According to HSE06 hybrid DFT, GaAlAs2 [P3m1] has a calculated largest eigenvalue gap in the neighborhood of the Fermi level of 1.704 eV and a calculated energy gap between occupied and unoccupied states of 1.704 eV.

According to HSE06@PBE, an O_F center (4-fold site) in magnesium cadmium fluoride (MgCdF4) [Cmmm] (biaxial ε∥ = +1.5% on (010) ≡ {110}_tet, 6.25% O) (remark: doubtful) has a calculated largest eigenvalue gap in the neighborhood of the Fermi level of 3.600 eV.

According to r2SCAN meta-GGA, indium gallium aluminum nitride (InGa2Al3N6) [Pm] has a calculated largest eigenvalue gap in the neighborhood of the Fermi level of 2.313 eV and a calculated energy gap between occupied and unoccupied states of 2.313 eV.

At the HSE06@PBE level, an O_i^{0} center in indium gallium phosphide (InGa2P3) [P3m1] (cell size N_atoms = 24) shows a calculated largest eigenvalue gap in the neighborhood of the Fermi level of 1.755 eV and a calculated energy gap between occupied and unoccupied states of 1.755 eV.

At the HSE06 hybrid DFT level, a Sn_Al center (site 3 of 4) in Al4TeSeS2 [P3m1] (1 out of 16) shows a calculated largest eigenvalue gap in the neighborhood of the Fermi level of 0.647 eV and a calculated energy gap between occupied and unoccupied states of 0.000 eV.

At the HSE06@PBE level, a V_Se^{0} center in WMoS3Se [P3m1] (cell size N_atoms = 24) shows a calculated largest eigenvalue gap in the neighborhood of the Fermi level of 0.814 eV and a calculated energy gap between occupied and unoccupied states of 0.814 eV.

According to DFT (PBE), a Cu_i^{0} center in rock-salt magnesium sulfide (cell size N_atoms = 32) has a calculated largest eigenvalue gap in the neighborhood of the Fermi level of 2.659 eV and a calculated energy gap between occupied and unoccupied states of 0.000 eV.

At the HSE06@PBE level, an As_In^{0} center in AlIn3SbAs3 [R3m] (cell size N_atoms = 32) shows a calculated largest eigenvalue gap in the neighborhood of the Fermi level of 0.851 eV and a calculated energy gap between occupied and unoccupied states of 0.851 eV.

At the r2SCAN meta-GGA level, In substituting for Cd in CdAl2SO3 [R-3m] (1 in 4) shows a calculated largest eigenvalue gap in the neighborhood of the Fermi level of 1.480 eV and a calculated energy gap between occupied and unoccupied states of 0.000 eV.

According to r2SCAN meta-GGA, a Cl_S center (site 3 of 4) in hafnium tin sulfide (HfSnS4) [P3m1] (1 out of 16) has a calculated largest eigenvalue gap in the neighborhood of the Fermi level of 1.475 eV and a calculated energy gap between occupied and unoccupied states of 0.000 eV.

At the r2SCAN+D3(BJ)-ATM level, Hf2ZrSe6 [R-3] shows a calculated largest eigenvalue gap in the neighborhood of the Fermi level of 0.482 eV and a calculated energy gap between occupied and unoccupied states of 0.482 eV.

According to SCAN, a Sn_Sb center (site 2 of 2) in a sheet of Sb4S3Te3 (1 out of 8) has a calculated largest eigenvalue gap in the neighborhood of the Fermi level of 0.562 eV and a calculated energy gap between occupied and unoccupied states of 0.000 eV.

According to DFT (PBEsol), a Se_I center in B1 cesium iodide (1 out of 16) has a calculated largest eigenvalue gap in the neighborhood of the Fermi level of 3.224 eV and a calculated energy gap between occupied and unoccupied states of 0.000 eV. In the lab, undoped CsI (Pm-3m) shows a band gap of 6.2 eV.

According to r2SCAN meta-GGA, HfSiC2 [Cm] (at a (11-20) biaxial strain of -1.5%, indices referred to the ordered structure's axes) has a calculated largest eigenvalue gap in the neighborhood of the Fermi level of 1.162 eV and a calculated energy gap between occupied and unoccupied states of 1.162 eV.

At the DFT-LDA level, a V_In^{0} center in indium aluminum nitride (InAlN2) [P3m1] (cell size N_atoms = 36) shows a calculated largest eigenvalue gap in the neighborhood of the Fermi level of 0.616 eV and a calculated energy gap between occupied and unoccupied states of 0.018 eV. Experimentally, Al0.5In0.5N (alloy, wurtzite, P63mc) has an optical gap of 2.56 eV (film, sputtered on sapphire, degenerate n-type 10^20-10^21 cm-3, Burstein-Moss shifted).

At the PBE+rVV10L level, an As_i^{0} center in gallium aluminum arsenide (Ga4AlAs5) [Cm] (cell size N_atoms = 30) shows a calculated largest eigenvalue gap in the neighborhood of the Fermi level of 0.455 eV and a calculated energy gap between occupied and unoccupied states of 0.000 eV. In experiments on Al0.2Ga0.8As (alloy, F-43m), the band gap is 1.76 eV (film, low temperature, -400 mV bias, photocurrent onset).